Computed values

In experiments on BN (hexagonal (layered), P63/mmc), the smallest direct gap is 6.42 eV (film, 300 K, photocurrent excitation spectroscopy).
Q: What does HSE12 give for BN (space group P-6m2)?
A: The theoretical smallest direct gap is 6.284 eV.

Q: What does r2SCAN give for tetragonal ordered Sr0.25Ca0.75S (space group P4/mmm)?
A: The volume is 24.3 Å3/atom.

Q: What does HSE06 give for tetragonal ordered Ga0.2Sc0.8N (space group I4/m)?
A: The calculated density is 4.811 g/cm^3, the avg. NN distance r_NN is 2.205 Å, the unit-cell edge length a is 7.026 Å, the c-axis lattice parameter is 4.469 Å and the ⟨d⟩ from the Sc site to its 6 NNs is 2.229 Å.

Task: estimate the r2SCAN result for tetragonal ZnIn2ZrN4 (space group I-4) (remark: doubtful).
Answer: harmonic mean of the directional hole effective masses 1.796 m0